Simulation summary

[r2SCAN] B5Ba10CuN12 in I-42m: volumetric mass density = 4.94 g/cc, energy above the convex hull of competing phases = 20 meV per atom, E_coh = 5.10 eV atom⁻¹
[r2SCAN] AlGeTe in P3m1: r2SCAN electronic dielectric constant = 12.59
[HSE06, as a correction to r²SCAN] Ba4Sr3O2(O2)5 in C2/c, (100) surface: HSE06 ionisation potential (IP) for the lowest-energy facet = 2.48 eV, EA (HSE06) = -1.18 eV
[r²SCAN+rVV10] RhSe2Ta6 in I4/mmm: net magnetic moment μ = 0.00 μB/atom
[r2SCAN] BaKO6TaZr in F-43m: formation energy = -3.28 eV atom⁻¹
[r2SCAN] C6ReY3 in P63/m: formation energy = -0.21 eV atom⁻¹
[r²SCAN+rVV10] Ge3Se14Sm6 in P3: volumetric mass density = 6.46 g/cc, energy above the convex hull of competing phases = -2 meV per atom
[r²SCAN+rVV10] AlBe2SbTe2 in P63mc: net magnetic moment μ = 0.00 μB/atom
[r²SCAN+rVV10] Al2S3SeZn in Pnma: volumetric mass density = 3.22 g/cc, energy above the convex hull of competing phases = 89 meV per atom, E_coh = 4.08 eV atom⁻¹
[r2SCAN] Pt5Si3 (021) surface in Pbam (remark: perhaps lowered by a distortion): γ_surf = 1.21 J m⁻²
[r2SCAN] AlNi6V3 (101) surface in P21/m: γ_surf = 2.61 J m⁻²
[r2SCAN] GeO2 in I4/m: formation energy = -1.77 eV atom⁻¹ [observed: GeO2 (phase not stated): formation enthalpy = -580 kJ/mol (298 K)]
[HSE06] AlGa2Ta in I-4m2: calculated E_gap = 0.00 eV
[r2SCAN] CrTi3N4 in Pm-3m: maximum on-site magnetic moment = 2.29 Bohr magnetons, spontaneous magnetization = 0.37 T, magnitude of the spin polarisation P at the Fermi energy = 5 %, energy change from FM to the most stable non-FM ordering = 34 meV per magnetic atom
[r2SCAN] GePtSn in P21: net magnetic moment μ = 0.00 μB/atom
[r2SCAN] NiS49Ta24 in Cm: formation energy = -1.17 eV atom⁻¹
[r²SCAN+rVV10] BiPt2Sn in Pmmn: volumetric mass density = 13.94 g/cc, energy above the convex hull of competing phases = 5 meV per atom, E_coh = 5.00 eV atom⁻¹, total density of states (TDOS) at EF = 0.41 per eV per atom
[r2SCAN] AlGaMo (118) surface in I41md: γ_surf = 2.10 J m⁻²
[PET-MAD corrected by r²SCAN, by classical dynamics] In2O6TiZn in Pmmn, element: O, temperature: 1200, vacancies: 2 (remark: an upper limit): log₁₀ D*(O) (value or upper bound, 1200 K, 2% O vacancies, MD with a DFT-corrected MLIP) = -8.56 cm²/s, log₁₀ of the 1200 K O ionic conductivity σ (O vacancy fraction 2%, may be an upper limit) = -3.03 log₁₀ of S/cm
[r²SCAN+rVV10] Al2As8Ge3Zn3 in I-43m: formation energy = -0.27 eV atom⁻¹
[HSE06] In3GaP4 in I-42m: volume per atom = 24.2 Å3/atom
[r2SCAN] AsBr8Cl24I12Sb3 in P-1: r2SCAN electronic dielectric constant = 4.28
[r2SCAN] Ca3Y2GeS4 in C2/m, (201) surface: γ_surf = 0.61 J m⁻²
[r2SCAN] AsCuIn2S2 in I-4m2: volume per atom = 23.5 Å3/atom
[r2SCAN] Ca9In2O12 in Cmcm: shear modulus = 63 GPa, E = 161 GPa
[G0W0 from r²SCAN] F4GeO2Sn in P-1: calculated fundamental band gap from G₀W₀ = 5.23 eV
[derived from HSE06, and from the study of doping limits (r²SCAN, against HSE06's band edges)] Li15Mg3N7 in P3m1: energy difference between the n-type and p-type doping limits = 0.56 eV
[BEEF-vdW, on RPBE's structures] N2ScZr (110) surface in P4/mmm: ΔE_ads of H* (DFT, BEEF-vdW) = 0.18 eV, adsorption energy ΔE_ads of OH calculated with the BEEF-vdW functional = -1.31 eV, ΔΔE_ads(H − OH) from DFT with BEEF-vdW = 1.49 eV
[r2SCAN] CaLu2O4 in P4122: volumetric mass density = 7.36 g/cc, energy above the convex hull of competing phases = 79 meV per atom, E_coh = 6.76 eV atom⁻¹ [observed: CaLu2O4 (CaFe2O4 type, Pnma): density = 8.09 g/cm³ (single crystal, X-ray diffraction)]
[r2SCAN] AcNbO4 in P2/c: net magnetic moment μ = 0.00 μB/atom
[r2SCAN] hexagonal Mn3Ge in P63/mmc: maximum on-site magnetic moment = 3.67 Bohr magnetons, spontaneous magnetization = 0.56 T, magnitude of the spin polarisation P at the Fermi energy = 27 %, energy change from FM to the most stable non-FM ordering = -88 meV per magnetic atom [observed: ordered moment = 2.5 μB (for Mn, roughly, at 100 K, by neutron diffraction, on a powder); Mn3Ge (D0_22, I4/mmm): saturation magnetisation = 0.09 T (298 K)]
[r²SCAN+U] DyFeO3 in Pnma: volumetric mass density = 7.87 g/cc, energy above the convex hull of competing phases = -19 meV per atom [observed: density = 7.84 g/cm³ (orthorhombic perovskite)]